Computed values

With WC, we obtain for TiSiO<sub>4</sub> [Cmmm] a cell volume per atom of 9 Å3/atom.

With MACE-MPA-0 (machine-learned potential), we obtain for IrO<sub>2</sub> (iridium oxide) [P4<sub>2</sub>/mnm] (+2% [001] uniaxial strain) an E<sub>strain</sub> of 4.712 meV per atom and a uniaxial stress (+ tensile, − compressive) of 6.859 GPa.

Calculations on VSn<sub>2</sub>S<sub>3</sub>Se<sub>3</sub> [P3m1] with PBE+D3(BJ) yield a lattice parameter along the a axis of 3.618 Å, a c lattice constant of 17.46 Å, a D<sub>calc</sub> of 5.213 g/cm3, a mean nearest-neighbour distance of 2.572 Å, a shortest S–X distance (X in the first shell) of 2.569 Å and a longest S bond length in the first coordination shell of 2.573 Å.

Calculations on ordered Sn<sub>0.5</sub>Ge<sub>0.25</sub>Si<sub>0.25</sub> [P3m1] with PBE yield a lattice parameter along the a axis of 4.290 Å, a c lattice constant of 7.242 Å, a D<sub>calc</sub> of 4.864 g/cm3, a mean nearest-neighbour distance of 2.614 Å, a shortest Ge–X distance (X in the first shell) of 2.568 Å and a longest Ge bond length in the first coordination shell of 2.693 Å.

With LDA, we obtain for ordered MoSe<sub>1.75</sub>Te<sub>0.25</sub> [Pm] (remark: doubtful: it includes the strain energy of another functional's geometry) an E<sub>f</sub> of -0.7 eV atom⁻¹.

Calculations on TaNbC2 [P-6m2] with LAK yield a cell volume per atom of 14 Å3/atom.

With PBE, we obtain for intermetallic AgIn [P-3m1] (under biaxial strain of +3% in the (0001) plane) a cell volume per atom of 23 Å3/atom.

As measured, unstrained GaAs (cubic, F-43m) has an electron mass of 0.067 m_e (300 K). With PW91, we obtain for zinc-blende GaAs [F-43m] (-2.4% biaxial strain in the (001) plane, other dimensions held) an average electron effective mass of 0.02 m0.

Calculations on ordered Zr<sub>0.75</sub>Ti<sub>0.25</sub>O<sub>2</sub> [I-42m] (+2% equibiaxial strain in (110), other strain components zero) with SevenNet-l3i5 (machine-learned potential) yield an E<sub>strain</sub> of 9.169 meV per atom and a mean in-plane stress (negative in compression) of 6.083 GPa.

Calculations on cubic Rb<sub>2</sub>S with PBE yield a static dielectric constant of 7.

Calculations on CdI2-type CoBr<sub>2</sub> with rev-vdW-DF2 yield a cell volume per atom of 24 Å3/atom.

With PBE+D3(BJ), we obtain for Pt<sub>3</sub>TeSe<sub>5</sub> [Cm] (+1.6% equibiaxial strain in (010), other strain components zero) a mean nearest-neighbour distance of 2.556 Å, a shortest Te–X distance (X in the first shell) of 2.646 Å and a longest Te bond length in the first coordination shell of 2.671 Å.

Experiment gives SiS2 (Ibam) a highest zone-centre phonon of 630 cm⁻¹ (bulk chain structure of edge-sharing tetrahedra, Raman). Calculations on orthorhombic SiS2 [Ibam] with r2SCAN+rVV10 (remark: without LO-TO splitting) yield a highest optical phonon frequency at Γ of 623 cm^-1.

With PBE+D3, we obtain for a freestanding sheet of Sb<sub>2</sub>SeTe<sub>2</sub> (both in-plane lattice constants changed by +3%) (remark: doubtful) an IP of 5.7 eV.

With MACE-MPA-0 (machine-learned potential), we obtain for Ta3Nb3C2B4 [P-3m1] a lowest Γ-point phonon frequency excluding acoustic modes (imaginary reported as negative) of 87.80 cm^-1.

Calculations on Si<sub>9</sub>C [Imm2] with GFN1-xTB (tight binding) (remark: doubtful: the gap is so narrow that the bands may be crossed or inverted) yield a computed smallest direct gap of 0.135 eV.

Calculations on C15 Be<sub>2</sub>Ti (external pressure of 9 GPa) with PET-OMat-S (machine-learned potential) yield a cell volume per atom of 10 Å3/atom.

Calculations on HfMo<sub>2</sub>N<sub>3</sub> (hafnium molybdenum nitride) [P6<sub>3</sub>/mmc] with RPBE (remark: doubtful: it includes the strain energy of another functional's geometry) yield an E − E(P-6m2 ordering) of -16.96 meV per atom.

Calculations on TiNb<sub>5</sub>C<sub>5</sub> (titanium niobium carbide) [Cm] with PET-OMat-S (machine-learned potential) yield a cell volume per atom of 12 Å3/atom.

Calculations on Cs<sub>3</sub>Sb (cesium antimonide) [Fm-3m] (external pressure of 2 GPa) with r2SCAN yield an average electron effective mass of 0.39 m0.

With PBE, we obtain for intermetallic Ir<sub>2</sub>Co<sub>3</sub>Al<sub>5</sub> [P-6m2] a cell volume per atom of 14 Å3/atom.

With PBEsol, we obtain for BiNbSe<sub>4</sub> (bismuth niobium selenide) [P-6m2] (remark: doubtful: it includes the strain energy of another functional's geometry) an E<sub>f</sub> of -0.4 eV atom⁻¹.

With PBEsol, we obtain for a free-standing 2D crystal of WNbTe₄ (in-plane εxx = εyy = +2%) a work function of 4.9 eV.

Experiment gives Sn3N4 (Fd-3m) at ambient pressure a band gap of 1.6 eV (powder, soft X-ray absorption and emission spectroscopy). With HSE06@PBE, we obtain for Sn3N4 [I-43d] (at 15 GPa) a computed smallest direct gap of 2.037 eV.

Calculations on Na2Ba2H3F3 [P-4m2] (at 3 GPa) with mBJ (remark: doubtful) yield a hole effective mass (harmonic mean over directions) of 2.748 m0.

Experiment gives unstrained La2O3 (Ia-3) a volume of 18.62 Å³/atom (diffraction). Calculations on hexagonal La<sub>2</sub>O<sub>3</sub> [P-3m1] (+1% [0001] uniaxial strain) with PBE yield a cell volume per atom of 17 Å3/atom.

Calculations on ordered AlAs<sub>0.5</sub>Sb<sub>0.5</sub> [R3m] (+2% [11-20] uniaxial strain) with r2SCAN yield a lattice parameter along the a axis of 4.194 Å, a c lattice constant of 20.52 Å, a D<sub>calc</sub> of 3.943 g/cm3, a mean nearest-neighbour distance of 2.520 Å, a shortest Al–X distance (X in the first shell) of 2.465 Å and a longest Al bond length in the first coordination shell of 2.668 Å.

Experiment gives ZrSiO4 (zircon, I41/amd) a formation enthalpy of -3.51 eV/atom (298 K). Calculations on ZrSiO<sub>4</sub> [P4/nbm] with PBE yield an E<sub>f</sub> of -3.0 eV atom⁻¹.

Calculations on a freestanding sheet of WSSe (both in-plane lattice constants changed by -1.6%) with Stillinger-Weber (force field) yield an E<sub>strain</sub> of 7.431 meV per atom and an average in-plane stress σ<sub>2D</sub> (+ tensile, − compressive) of -2.590 N/m.

With PBE, we obtain for intermetallic TaNb<sub>2</sub>MoCo<sub>8</sub> [P-4m2] an E<sub>f</sub> of -0.1 eV atom⁻¹.

Calculations on AuCuIn<sub>2</sub>O<sub>4</sub> (gold copper indium oxide) [C2/m] (-0.8% [100] uniaxial strain) with PBEsol (remark: doubtful: the gap is so narrow that the bands may be inverted) yield an average electron effective mass of 0.61 m0.

Calculations on B2 NiAl [Pm-3m] with LAK (remark: without LO-TO splitting) yield a highest optical phonon frequency at Γ of 343 cm^-1.